DFT results

Compound & Symmetry & Case & Method & Remark & Result & lab value \\
\hline
Sc3RuGaAl2Ge2 & Amm2, orthorhombic & - & PBEsol & - & frequency of the lowest Γ-point optical mode (negative values denote imaginary frequencies) 126.9 cm-1 & - \\
open-framework Si (Si24) & Cmcm, orthorhombic & +1% biaxial strain in the (010) plane, other dimensions held & HSE06 & - & frequency of the lowest Γ-point optical mode (negative values denote imaginary frequencies) 64.22 cm-1 & - \\
CdGa2Se4 & P-42m & on the lattice of MgGa2Se4 & PBEsol & without LO-TO splitting & top zone-centre optical mode 266 cm-1 & unstrained CdGa2Se4 (I-4): highest zone-centre phonon 257 cm⁻¹ (single crystal, room-temperature Raman) \\
SrSc2ZrO6 & P-3m1, trigonal & - & PBEsol & - & frequency of the lowest Γ-point optical mode (negative values denote imaginary frequencies) 65.25 cm-1; orientationally averaged electronic relative permittivity εr,∞ 4.452; lattice thermal conductivity κL along c at 300 K 3.613 W/mK; static refractive index n(0) averaged over directions 2.110; ne − no 0.066 & - \\
Hf2Ta2CN3 & Pmmm & - & LAK & - & density of states within about 0.2 eV of the Fermi energy 0.317 states/eV per atom & - \\
MgCdZn2O4 & Amm2, orthorhombic & - & DD-RSH-CAM & - & theoretical min. direct gap 3.688 eV & - \\
Ba2GaNbO6 & Fm-3m, cubic & -1.5% biaxial strain in the (111) plane & PBEsol & - & energy difference ΔE with respect to the unstrained lattice 6.585 meV/atom; average in-plane normal stress (+ tensile, − compressive) -5.563 GPa & - \\
Ni2PtAg3Bi6 & R-3, rhombohedral & +0.5% biaxial strain in the (0001) plane & PBEsol & without LO-TO splitting & top zone-centre optical mode 178 cm-1 & - \\
CaAuZn2Si & I4mm, tetragonal & -3.6% uniaxial strain along [100], other dimensions held & PBEsol & - & frequency of the lowest Γ-point optical mode (negative values denote imaginary frequencies) 87.42 cm-1 & - \\
B2NAs & R3m & - & PET-OMat-S (machine-learned potential) & without LO-TO splitting & top zone-centre optical mode 1065 cm-1 & - \\
In2Ga3P5 & I-4m2, tetragonal & - & r²SCAN & - & volume per atom 22.4 Å3/atom & - \\
Ba2PtH4 & I4/mmm, tetragonal & - & PET-OMAD-S (machine-learned potential) & - & frequency of the lowest Γ-point optical mode (negative values denote imaginary frequencies) 62.49 cm-1 & - \\
double perovskite Ba2LuNbO6 & - & - & HSE06 & - & density 7.218 g cm⁻³; nearest-neighbor distance averaged over all atoms 2.203 angstrom; lattice constant a 8.376 angstrom; average Nb-site bond length (6 nearest neighbors) 1.986 angstrom & - \\
BaSrZn & P4/mmm, tetragonal & - & PBEsol & - & formation energy from the elements -0.11 eV/atom & - \\
NiCd3O4 & Pmmm, orthorhombic & - & AM05 & - & maximum local spin moment 1.395 Bohr magnetons & - \\
Y3PS2 & Immm, orthorhombic & - & r²SCAN & - & frequency of the lowest Γ-point optical mode (negative values denote imaginary frequencies) 117.9 cm-1 & - \\
MoRh3Ga2 & P4/mmm, tetragonal & - & mBEEF & - & volume per atom 13.7 Å3/atom & - \\
Cd3HgSTe3 & Pm, monoclinic & at 1.5 GPa & mBJ & - & theoretical min. direct gap 1.191 eV & - \\
La3O2S & P-3m1, trigonal & - & MACE-MPA-0 (machine-learned potential) & - & volume per atom 19.3 Å3/atom & - \\
Zn4Te3Se & Cm & - & MACE-MPA-0 (machine-learned potential) & doubtful: this method may have relaxed the cell to another structure than the given one & bulk elastic modulus 13 GPa & - \\
ZrAuCu4 & F-43m & - & PET-MAD-S 1.6 (machine-learned potential) & without LO-TO splitting & top zone-centre optical mode 337 cm-1 & - \\
ScNiAs & F-43m, cubic & - & PBEsol & - & bulk elastic modulus 129 GPa & - \\
ZnO & P3m1, trigonal & - & r²SCAN & - & volume per atom 11.8 Å3/atom & ZnO (P63mc): volume 11.90 Å³/atom (293 K, diffraction) \\
HfPtPdAu & I-4m2, tetragonal & on the lattice of HfPtPdCu & r²SCAN & - & frequency of the lowest Γ-point optical mode (negative values denote imaginary frequencies) 131.7 cm-1 & - \\
Se & Cmcm, orthorhombic & - & optB88-vdW & - & volume per atom 30.5 Å3/atom & Se (P21/c): volume 30.13 Å³/atom (diffraction) \\
Ba4GeP & P4/mmm & +1.8% shear strain between [110] and [001] & HSE06 & - & theoretical band gap 0.00 eV & - \\
MgCd3SeTe3 & Pmm2, orthorhombic & - & SCAN & - & conduction-band effective mass 0.11 m_0 & - \\
Cu3Au-type MnPt3 & - & +1.6% biaxial strain in the (110) plane, other dimensions held & PBEsol+SOC & - & density of states within about 0.2 eV of the Fermi energy 0.882 states/eV per atom; maximum local spin moment 3.758 Bohr magnetons; maximum absolute local orbital moment 0.016 Bohr magnetons & unstrained MnPt3 (Pm-3m): ordered moment 3.6 μB (for Mn, 77 K, neutron diffraction with magnetization) \\
Al3PAsSb & P3m1, trigonal & +1.6% biaxial strain in the (11-20) plane & PBEsol & - & energy difference ΔE with respect to the unstrained lattice 5.218 meV/atom; average in-plane normal stress (+ tensile, − compressive) 2.182 GPa & - \\
SnPtS3Te & P3m1, trigonal & - & r2SCAN+D3(BJ) & without LO-TO splitting & top zone-centre optical mode 335 cm-1 & - \\
SnGe3Te4 & P3m1, trigonal & - & rVV10 & - & frequency of the lowest Γ-point optical mode (negative values denote imaginary frequencies) 37.94 cm-1 & - \\
Cd4SnSiO8 & F-43m, cubic & - & PET-OMAD-S (machine-learned potential) & without LO-TO splitting & top zone-centre optical mode 743 cm-1 & - \\